Simulation summary

compound, symmetry, method, volume [Å^3/atom], measured
CaGaSb2, Pbam, r²SCAN, 29.4, -
C2H4As4O4, P21/m, HSE06+D3, 13.3, -
RuReO6, R-3, r²SCAN, 12.4, -
Fe3Si4O12, P-1, r²SCAN+U+rVV10, 11.8, -
HfTi5Cr6Ge6, Amm2, r²SCAN, 15.3, -
SrO, R3m, r²SCANh, 18.2, "SrO (Fm-3m): volume 17.19 Å³/atom (298 K, diffraction)"
YCu5S4, Pnma, r²SCAN+rVV10, 16.7, -
Sc4Mg3Ag3, P4mm, r²SCAN, 20.9, -
K2RhO3, Immm, r²SCAN, 16.8, -
BiScO2, Pmmn, r²SCAN+rVV10, 18.5, -
Ga2MoO6, P-31m, r²SCAN, 10.0, -
TiBN2, C2/c, r²SCAN, 9.2, -